DFT results

[r2SCAN] Fe4CoNi3B4 (Amm2): length of lattice vector a = 7.174 Å, unit-cell parameter b = 4.163 Å, lattice parameter c = 7.120 Å, volumetric mass density = 7.834 g/cm^3, average nearest-neighbour interatomic distance = 2.114 Å
[r2SCAN] La4RhAu2In (R-3m), at 1.5 gigapascals: length of lattice vector a = 5.319 Å, lattice parameter c = 25.58 Å, volumetric mass density = 9.279 g/cm^3, average nearest-neighbour interatomic distance = 3.062 Å, shortest center-to-vertex distance in the La coordination polyhedron = 2.857 Å, largest La–ligand distance in the first coordination shell = 3.672 Å
[r2SCAN] Ga4AlSb5 (Cm), uniaxial [0001] strain of +1.5%: length of lattice vector a = 7.511 Å, unit-cell parameter b = 4.336 Å, lattice parameter c = 18.15 Å, volumetric mass density = 5.187 g/cm^3, average nearest-neighbour interatomic distance = 2.665 Å, shortest center-to-vertex distance in the Ga coordination polyhedron = 2.663 Å
[r2SCAN] La3NbO7 (Pnma): length of lattice vector a = 7.761 Å, unit-cell parameter b = 11.17 Å, lattice parameter c = 7.683 Å, volumetric mass density = 6.198 g/cm^3, average nearest-neighbour interatomic distance = 2.156 Å [experimental value: a = 7.747, b = 11.149, c = 7.611 Å (diffraction, on the paper's own axes)]
[r2SCAN] orthorhombic dichromium boride: length of lattice vector a = 4.189 Å, unit-cell parameter b = 7.293 Å, lattice parameter c = 14.51 Å, volumetric mass density = 6.882 g/cm^3, average nearest-neighbour interatomic distance = 2.154 Å, shortest center-to-vertex distance in the B coordination polyhedron = 2.103 Å [experimental value: a = 4.261, b = 7.402, c = 14.704 Å (powder, X-ray diffraction, on the paper's own axes), density = 6.53 g/cm³ (orthorhombic, calculated from lattice constants)]
[r2SCAN] CdHg4Se5 (I-4): length of lattice vector a = 9.775 Å, lattice parameter c = 6.182 Å, volumetric mass density = 7.364 g/cm^3, average nearest-neighbour interatomic distance = 2.670 Å, shortest center-to-vertex distance in the Se coordination polyhedron = 2.661 Å, largest Se–ligand distance in the first coordination shell = 2.682 Å
[PBEsol] Sn3SeTe2 (P-3m1), P-3m1 ordering, 33% unlike pairs: length of lattice vector a = 4.355 Å, lattice parameter c = 10.66 Å, volumetric mass density = 6.543 g/cm^3, average nearest-neighbour interatomic distance = 3.058 Å
[r2SCAN+D3(BJ)] C15H7Cl2N4O2 (P2_1/c), at 1 gigapascals: length of lattice vector a = 6.471 Å, unit-cell parameter b = 9.961 Å, lattice parameter c = 20.49 Å, volumetric mass density = 1.785 g/cm^3, average nearest-neighbour interatomic distance = 1.216 Å, shortest center-to-vertex distance in the O coordination polyhedron = 1.233 Å [experimental value: C15H7Cl2N4O2 (P21/c): a = 6.872 Å (single crystal, 293 K, single-crystal X-ray diffraction, on the paper's own axes)]
[r2SCAN+D3(BJ)] HfVPt2Se8 (P2/m), FM ordering: length of lattice vector a = 6.215 Å, unit-cell parameter b = 3.678 Å, lattice parameter c = 11.65 Å, volumetric mass density = 7.804 g/cm^3, average nearest-neighbour interatomic distance = 2.538 Å, ∠(a, c) of the conventional cell = 90.94 °
[r2SCAN] RuB (ruthenium monoboride) (P-6m2), uniaxial [11-20] strain of +0.8%: length of lattice vector a = 2.860 Å, lattice parameter c = 2.843 Å, volumetric mass density = 9.177 g/cm^3, average nearest-neighbour interatomic distance = 2.179 Å, shortest center-to-vertex distance in the B coordination polyhedron = 2.179 Å, largest B–ligand distance in the first coordination shell = 2.184 Å [experimental value: unstrained RuB (P-6m2): a = 2.851, c = 2.855 Å (experimental value quoted from the source's ref. 10)]
[r2SCAN+rVV10] Mo3ReSe4Te4 (Pm), uniaxial [010] strain of +1%: length of lattice vector a = 5.947 Å, unit-cell parameter b = 3.417 Å, lattice parameter c = 13.65 Å, volumetric mass density = 7.785 g/cm^3, average nearest-neighbour interatomic distance = 2.595 Å, shortest center-to-vertex distance in the Te coordination polyhedron = 2.711 Å
[r2SCAN] IrGa2O6 (Pnnm), -2% uniaxial strain along [100]: length of lattice vector a = 4.411 Å, unit-cell parameter b = 5.177 Å, lattice parameter c = 8.408 Å, volumetric mass density = 7.398 g/cm^3, average nearest-neighbour interatomic distance = 1.933 Å, shortest center-to-vertex distance in the Ir coordination polyhedron = 1.924 Å
[r2SCAN] LiAs3O8 (C2/m), (001) in-plane biaxial strain of -1.5%: length of lattice vector a = 7.780 Å, unit-cell parameter b = 5.206 Å, lattice parameter c = 6.693 Å, volumetric mass density = 4.413 g/cm^3, average nearest-neighbour interatomic distance = 1.715 Å, shortest center-to-vertex distance in the O coordination polyhedron = 1.621 Å
[r2SCAN] SrCa3Hf4Sb8 (R-3m), at 2 gigapascals: length of lattice vector a = 8.363 Å, lattice parameter c = 21.91 Å, volumetric mass density = 7.115 g/cm^3, average nearest-neighbour interatomic distance = 2.962 Å, shortest center-to-vertex distance in the Sr coordination polyhedron = 3.177 Å, largest Sr–ligand distance in the first coordination shell = 3.177 Å
[r2SCAN] W4ReMo3Sn4 (Amm2): length of lattice vector a = 4.499 Å, unit-cell parameter b = 4.499 Å, lattice parameter c = 21.99 Å, volumetric mass density = 12.57 g/cm^3, average nearest-neighbour interatomic distance = 2.736 Å
[r2SCAN+rVV10] HfPd2Se6 (C2/m): length of lattice vector a = 12.22 Å, unit-cell parameter b = 3.709 Å, lattice parameter c = 10.34 Å, volumetric mass density = 6.883 g/cm^3, average nearest-neighbour interatomic distance = 2.529 Å, ∠(a, c) of the conventional cell = 117.0 °